First-principles data

compound	space group	theory	remark	result	measured
NiBr2	R-3m	HSE06 hybrid DFT	-	calculated minimum direct band gap 3.51 eV	band gap = 3.5 eV (single crystal, 100 K, photoconductivity)
Tl3La2YS6	C2/m	HSE06 hybrid DFT	-	calculated minimum direct band gap 2.74 eV; calculated E_gap with SO coupling 2.33 eV; calculated minimum direct band gap with spin-orbit coupling 2.59 eV	-
C16H15NO5	P21	r²SCAN+rVV10	-	calculated minimum direct band gap 3.42 eV	-
Li2CoGaF8	Cmmm	HSE06 hybrid DFT	-	calculated minimum direct band gap 4.37 eV	-
C14H26CoO6	P-1	HSE06 hybrid DFT	-	calculated minimum direct band gap 3.92 eV	-
CaCoHf2N4	Cmcm	HSE06 hybrid DFT	-	calculated minimum direct band gap 1.36 eV; calculated E_gap with SO coupling 1.02 eV	-
FeAlO2Cl2	Pmm2	HSE06 hybrid DFT	-	calculated minimum direct band gap 2.94 eV	-
NiPaF6	Fm-3m	HSE06 hybrid DFT	-	calculated minimum direct band gap 3.80 eV	-
Na2PrDyO4	I-4m2	HSE06 hybrid DFT	4f levels left out	calculated minimum direct band gap 5.22 eV	-
PdIrF6	P-31c	HSE06 hybrid DFT	-	calculated minimum direct band gap 2.03 eV	-
BaCaTe2	R3m	r²SCAN+rVV10	-	calculated minimum direct band gap 2.36 eV; calculated E_gap with SO coupling 1.69 eV	-
Ca2MoO5	C2	HSE06 hybrid DFT	-	calculated minimum direct band gap 4.49 eV; calculated E_gap with SO coupling 4.37 eV	-
CsLi7(P2O7)2	P-1	HSE06 hybrid DFT	-	calculated minimum direct band gap 7.27 eV; calculated E_gap with SO coupling 7.27 eV	-
CsInP2S7	C2	HSE06 hybrid DFT	-	calculated minimum direct band gap 3.16 eV; calculated E_gap with SO coupling 3.14 eV	-
Zn2Ge2As3P	C2	HSE06 hybrid DFT	-	calculated minimum direct band gap 1.36 eV; calculated E_gap with SO coupling 1.30 eV	-
BaLaCuTeS2	Cmcm	HSE06 hybrid DFT	-	calculated minimum direct band gap 1.74 eV; calculated E_gap with SO coupling 1.60 eV; calculated minimum direct band gap with spin-orbit coupling 1.66 eV	-